Calculated properties

With SevenNet-0 (machine-learned potential), we obtain for Cl6MnTlV (space group P312) a V/N of 28 Å³ per atom.
Calculations on K2NbCl2Br4 (space group C2/m) with PET-OMAD-S (machine-learned potential) yield a V/N of 29 Å³ per atom.
With SevenNet-l3i5 (machine-learned potential), we obtain for Al3AuSi2Y3 (space group P-62m) a V/N of 20 Å³ per atom.
With HSE12s, we obtain for Cu4In5Sn3 (space group I-42m) a V/N of 22 Å³ per atom.
With PET-OMAD-S (machine-learned potential), we obtain for AsIn2S6SbSe2 (space group P1) a V/N of 27 Å³ per atom.
With r2SCAN+rVV10, we obtain for AgW6 (space group R-3) a V/N of 16 Å³ per atom.
With PET-OMat-S (machine-learned potential), we obtain for MgNi2Ta (space group P4/mmm) a V/N of 15 Å³ per atom.
With DFT (r2SCAN), we obtain for GeSiZr4 (space group P4/mcc) a V/N of 20 Å³ per atom.
Calculations on PtRhW (space group I4mm) with DFT (PBEsol) yield a V/N of 15 Å³ per atom.
With DFT (r2SCAN), we obtain for CoHfSi2Zr (space group I-4m2) a V/N of 17 Å³ per atom.
With DFT (r2SCAN), we obtain for Ge3NiPt2Ti3 (space group Imm2) a V/N of 17 Å³ per atom.
With DFT (PBEsol), we obtain for Co4Sn6Y (space group I-42m) a V/N of 18 Å³ per atom.
Calculations on Br6Cs2Ge (space group Fm-3m) with PET-OMAD-S+D3(BJ) (machine-learned potential) yield a V/N of 31 Å³ per atom.
With DFT (r2SCAN), we obtain for Al2As5Ga4P (space group C222) a V/N of 22 Å³ per atom.
Calculations on I6K2Sn (space group P21/c) with PBEsol+D3(BJ) yield a V/N of 37 Å³ per atom.
In experiments on C3NH5Br (P-1), the volume is 10.66 Å³/atom (100 K, diffraction). With PET-OMat-S+D3(BJ) (machine-learned potential), we obtain for C3NH5Br (space group P-1) (remark: doubtful: it relaxed to a cell whose proportions differ from the given one's by over 8%) a V/N of 10 Å³ per atom.
As measured, Cl4Cs2Mg (Pnma) has a volume of 34.72 Å³/atom (diffraction). With DFT (LDA), we obtain for Cl4Cs2Mg (space group I4/mmm) a V/N of 29 Å³ per atom.
Calculations on La4Ni3Pt (space group Pmm2) with PET-OMat-S (machine-learned potential) yield a V/N of 24 Å³ per atom.
Calculations on InNiO3 (space group Pnma) with DFT (PBEsol) (remark: doubtful) yield a V/N of 10 Å³ per atom.
Calculations on Cl8HfZr3 (space group Cm) with MACE-MPA-0+D3(BJ) (machine-learned potential) yield a V/N of 23 Å³ per atom.
Calculations on Ba2OS (space group Pnnm) with DFT (r2SCAN) yield a V/N of 27 Å³ per atom.
With r2SCAN+rVV10, we obtain for CuNiV2 (space group P4/mmm) a V/N of 12 Å³ per atom.
With PET-OMAD-S (machine-learned potential), we obtain for Pt2In3 (space group P-3m1) a V/N of 20 Å³ per atom.
With DFT (PBEsol), we obtain for Ag2Se2SiTe2Zn (space group Fmm2) a V/N of 26 Å³ per atom.
Experimentally, GePtZr (Pnma) has a volume of 16.91 Å³/atom (295 K, diffraction). Calculations on GePtZr (space group Pnma) with DFT (r2SCAN) yield a V/N of 17 Å³ per atom.
With PET-MAD-S 1.6 (machine-learned potential), we obtain for AlB3N4 (space group R3m) a V/N of 7 Å³ per atom.
In experiments on Au2InY (Fm-3m), the volume is 20.58 Å³/atom (diffraction). Calculations on Au2InY (space group P63/mmc) with DFT (r2SCAN) yield a V/N of 22 Å³ per atom.
Calculations on Al3Ga3N2P3As (space group Cm) with PET-OMat-S+D3(BJ) (machine-learned potential) yield a V/N of 17 Å³ per atom.
With MACE-MPA-0 (machine-learned potential), we obtain for Rb2CdZn2O4 (space group C2/m) a V/N of 17 Å³ per atom.
With EAM (force field), we obtain for Cu2Mg8Ni5Pd (space group P2/m) a V/N of 17 Å³ per atom.
Calculations on Ba3Ag4Sn2 (space group C2/m) with DFT (PBEsol) yield a V/N of 31 Å³ per atom.
Calculations on Cd8Mg2SeSTe8 (space group P1) with DFT (PBEsol) yield a V/N of 32 Å³ per atom.